Calculated properties

Formula & Space group & System & lab value & Functional & Computed direct band gap [eV] \\
\hline
h-BN & P6$_{3}$/mmc & - & BN (hexagonal layered, P63/mmc): smallest direct gap 6.36 eV (film, 300 K, photocurrent excitation spectroscopy) & DFT (LDA) & 3.429 \\
zinc-blende BP & - & -1.5% uniaxial deformation along [111], cell otherwise fixed & BP (F-43m): smallest direct gap 4.25 eV (film, photo- and electroreflectance) & GW (G0W0@PBE) & 4.168 \\